{"formula": "ScAuHg", "sg": "P4/mmm", "xc": "PET-OMAD-S (machine-learned potential)", "volume [Å3/atom]": 19}
{"formula": "AlB5N6", "sg": "P3m1", "case": "(10-10) biaxial strain, ε = -3.6%", "xc": "vdW-DF-cx", "theoretical E_g [eV]": 3.3}
{"formula": "Hf2NbC2N", "sg": "Imm2", "xc": "DFT (r2SCAN)", "theoretical E_g [eV]": 0.0}
{"formula": "PbMn4Se2Te3", "sg": "I-4m2", "xc": "AM05", "maximum spin magnetic moment on a single atom [μB]": 4.756}
{"formula": "UFe3B2", "sg": "P6/mmm", "xc": "M06-SX", "density of states within about 0.2 eV of the Fermi energy [states/eV per atom]": 0.132}
{"formula": "Mg2CdZnS4", "sg": "P3m1", "xc": "DD-r2SCANH", "theoretical minimum direct band gap [eV]": 3.695}
{"formula": "LiAlHf2O6", "sg": "Pmm2", "xc": "DFT (r2SCAN)", "electron effective mass m* [m_e]": 0.51}
{"formula": "PbMoF6", "sg": "P312", "case": "+3% strain applied along the [0001] axis", "xc": "hybrid DFT (HSE06)", "maximum spin magnetic moment on a single atom [μB]": 1.731, "E_strain [meV atom⁻¹]": 1.676, "σ (uniaxial, tension positive) [GPa]": 1.050}
{"formula": "Mn3B2", "sg": "P4/mbm", "case": "at 6 GPa", "xc": "DFT-PBEsol", "net spin moment [Bohr magnetons per atom]": 0.7}
{"formula": "PbMnZnF6", "sg": "P312", "xc": "DFT-PBEsol", "remark": "doubtful", "harmonic mean of the directional hole effective masses [m_e]": 5.091}
{"formula": "alpha-tungsten(VI) chloride", "case": "at p = 1.5 GPa", "xc": "rev-vdW-DF2", "harmonic mean of the directional hole effective masses [m_e]": 0.823}
{"formula": "CaCoNiSn2", "sg": "I-4m2", "xc": "DFT (LDA)", "minimum optical phonon frequency ω_min at the Γ point (imaginary modes negative) [cm^-1]": 56.46}
{"formula": "BaCu6As2", "sg": "P4/mmm", "xc": "DFT-PBEsol", "theoretical E_g [eV]": 0.0}
{"formula": "Nb4Ru2NiAl9", "sg": "P4mm", "xc": "PET-OMat-S (machine-learned potential)", "bulk modulus K [GPa]": 144}
{"formula": "Au5Ni4", "sg": "C2/m", "case": "same cell size and shape as Pt5Ni4", "xc": "DFT-PBEsol", "mean nearest-neighbour distance [angstrom]": 2.592, "avg. NN distance at the Au site (12 neighbors) [angstrom]": 2.654}
{"formula": "MgPd3Cu2", "sg": "P-3m1", "case": "(10-10) biaxial strain, ε = +1.5%", "xc": "DFT (r2SCAN)", "density of states within about 0.2 eV of the Fermi energy [states/eV per atom]": 0.206, "E_strain [meV atom⁻¹]": 4.245, "mean biaxial stress (tension positive) [GPa]": 3.244}
{"formula": "NiSb4Te7", "sg": "P-3m1", "case": "at p = 8 GPa", "xc": "WC", "remark": "doubtful: the average over energy may be far from the value at the Fermi level itself, and can even change the other way", "density of states within about 0.4 eV of the Fermi energy [states/eV per atom]": 0.447}
{"formula": "Pb3SnS4", "sg": "C2/c", "case": "-1.5% strain applied along the [001] axis", "xc": "N12", "volume [Å3/atom]": 26}
{"formula": "ilmenite-type zinc tin trioxide", "case": "-1% strain applied along the [0001] axis", "xc": "DFT (r2SCAN)", "theoretical minimum direct band gap [eV]": 2.236, "measured": "unstrained ZnSnO3 (R-3): band gap 3.7 eV (powder, optical absorption)"}
{"formula": "TaNbCN", "sg": "P2_1/m", "xc": "PBEsol+DMFT", "largest local d moment surviving at long times in the paramagnet [μB]": 0.097, "largest instantaneous d-shell moment m_inst [μB]": 1.636, "mass enhancement m*/m": 1.043}
{"formula": "Mg8SSe7", "sg": "P3m1", "case": "(0001) biaxial strain, ε = -4.5%", "xc": "evGW0@r2SCAN", "theoretical E_g [eV]": 4.3}
{"formula": "W4Ru3Al", "sg": "Pmmm", "xc": "DFT (LDA)", "theoretical E_g [eV]": 0.0}
{"formula": "ZrRuFePb", "sg": "F-43m", "xc": "RPA@r2SCAN", "formation energy per atom [eV/atom]": -0.1}
{"formula": "In3AuAl3Ge2", "sg": "P-62m", "case": "(10-10) biaxial strain, ε = -2.4%", "xc": "r2SCAN+SOC", "density of states within about 0.2 eV of the Fermi energy [states/eV per atom]": 0.317}